| formula | space group | system | method | remark | result | experimental value |
|---|---|---|---|---|---|---|
| wurtzite-derived Zn3MoN4 | - | - | HSE06 with spin-orbit coupling where it matters, over all directions | - | mean electron effective mass 2.03 electron masses | - |
| MgRuP | Pnma | - | r²SCAN, at 300 K with vibrations | - | volume at 300 K with vibrations by r2SCAN 14.76 Å³ per atom | - |
| cubic Cd6PdO8 | Fm-3m, #225 | - | r²SCAN+rVV10 | - | bulk modulus 141 GPa | - |
| monoclinic Sr7W4O19 | C2/m, #12 | - | r2SCAN | - | shear modulus 52 GPa; Young's modulus 135 GPa | - |
| monoclinic TiNb2C2 | C2/c, #15 | - | r2SCAN | - | surface energy of the lowest termination of the easiest face at the C-rich limit 2.01 J/m²; work function of the lowest termination of the easiest face at the C-rich limit 3.84 eV | - |
| orthorhombic IrZnIn | Pnma, #62 | - | r2SCAN | - | density 12.38 g/cm³; energy above competing phases 75 meV/atom; cohesive energy 3.87 eV/atom; states at Fermi level 0.37 per eV per atom | - |
| orthorhombic ZnSiN2 | Pna21 | - | r²SCAN+rVV10 | - | density 4.94 g/cm³; energy above competing phases -212 meV/atom; cohesive energy 5.05 eV/atom | - |
| orthorhombic Sr2IrSi | Pnma, #62 | - | r2SCAN | - | density 5.91 g/cm³; energy above competing phases 53 meV/atom; states at Fermi level 0.45 per eV per atom | - |
| Hg2Ta2O7 | Fd-3m | - | HSE06 | - | calculated least direct gap 2.68 eV; calculated band gap with spin-orbit coupling 2.00 eV; density 10.12 g/cm³; energy above competing phases -16 meV/atom | band gap = 1.8 eV |
| (101) monoclinic BiScO4 surface | P2/c, #13 | - | PBEsol | - | surface energy 0.88 J/m² | - |
| cubic FePt8Ga7Sn8 | F-43m, #216 | element: Fe | r2SCAN | - | range of the isomer shifts of ⁵⁷Fe's sites 0.00 mm/s; quadrupole splitting of ⁵⁷Fe 0.10 mm/s | - |
| BaAu3Si | I4mm | (112) surface | RPBE | on the Si side of (112), O next to Ba, H to Si | energy of H2O's fragments side by side in RPBE -0.44 eV | - |
| tetragonal YZr2N3 | I4/mmm, #139 | - | PBEsol | - | density 6.93 g/cm³; energy above competing phases 42 meV/atom; states at Fermi level 0.26 per eV per atom | - |
| (100) tetragonal TiZnAl2 surface | P4/mmm, #123 | - | r2SCAN | - | surface energy 1.83 J/m² | - |
| (0001) hexagonal Mn5Ge3 surface | P63/mcm, #193 | slab: large | RPBE | - | adsorption energy of O by RPBE -0.397 eV | - |
| monoclinic Ba8GeW16O51(TeO3)7 | Cm, #8 | - | r2SCAN | - | density 6.64 g/cm³; energy above competing phases 12 meV/atom; cohesive energy 5.84 eV/atom | - |
| CuV2Te4 | C2/m | - | r²SCAN+rVV10 | - | volume 23.3 Å³ per atom | - |
| orthorhombic CaFe4O6 | Cmcm, #63 | - | r2SCAN | - | largest atomic moment 3.52 μB; magnetisation 0.00 T; lead of parallel spins over the best other order -118 meV per magnetic atom | - |
| orthorhombic Fr3Sb2Cl9 | Pnma, #62 | - | r²SCAN+rVV10 | - | binding energy of a hydrogen-like donor 105.78 meV; orbital radius of a hydrogen-like donor 6.4 Å; static permittivity that screens a point charge 12.0 | - |
| tetragonal ordered Mg0.6Hg0.4Se | I-4m2, #119 | - | r2SCAN | - | shear modulus 16 GPa; Young's modulus 43 GPa | - |
| TaVI6 | R3 | neutral Ta vacancy | r2SCAN | - | change of the net moment by a vacancy -5 μB | - |
| orthorhombic CaSn2O3 | Pnma, #62 | - | the study of doping limits (r²SCAN+rVV10, against HSE06's band edges) | - | n-type doping limit below the conduction-band bottom -0.01 eV; p-type doping limit above the valence-band top 0.51 eV | - |
| trigonal Pd2Bi3Te | P-3m1, #164 | - | r²SCAN+rVV10 | - | formation energy -0.23 eV per atom | - |
| (11-20) hexagonal Zr5CuBi3 surface | P63/mcm, #193 | - | r2SCAN | - | surface energy 1.23 J/m² | - |
| tetragonal HoFeSi3 | I4mm, #107 | - | r2SCAN | - | formation energy -0.49 eV per atom | - |
| orthorhombic Bi4O4Se3 | Amm2, #38 | scandium at the bismuth position | r²SCAN, against HSE06's band edges | - | defect's donor level, below the conduction-band bottom 1.20 eV; defect's acceptor level, above the valence-band top 0.76 eV; defect's deepest level, from the nearer band edge 0.47 eV; peak of the defect's emission 0.24 eV; defect's classical barrier to capture 0.02 eV | - |
| monoclinic Y(TeO3)F | P21/m, #11 | - | r2SCAN | - | volume 17.6 Å³ per atom | - |
| (10-14) rhombohedral ordered DySe0.5S0.5 surface | R-3m, #166 | - | PET-MAD | - | adsorption energy of whole N2 by a learned potential, which relaxed the structures -0.30 eV | - |
| YMnCo3B | P6/mmm | (0001) surface, slab: large | r2SCAN | - | adsorption energy of COOH by r2SCAN -2.29 eV; adsorption energy of HCOO by r2SCAN -3.65 eV; adsorption energy of COOH less that of HCOO by r2SCAN 1.358 eV | - |
| rhombohedral ordered Ba0.5Sr0.5O | R-3m, #166 | interstitial chlorine | r2SCAN | with one O atom pushed out of its site | volume that one added Cl atom takes up 33.6 Å³ | - |
| hexagonal BaAg2 | P6/mmm, #191 | - | r2SCAN | - | volume 29.7 Å³ per atom | BaAg2 (Imma): volume = 27.99 Å³/atom (293 K, diffraction) |
| (100) tetragonal BiZr2O2 surface | I4/mmm, #139 | - | r2SCAN | on (100), next to Zr | energy of H2's fragments side by side in r2SCAN -1.31 eV | - |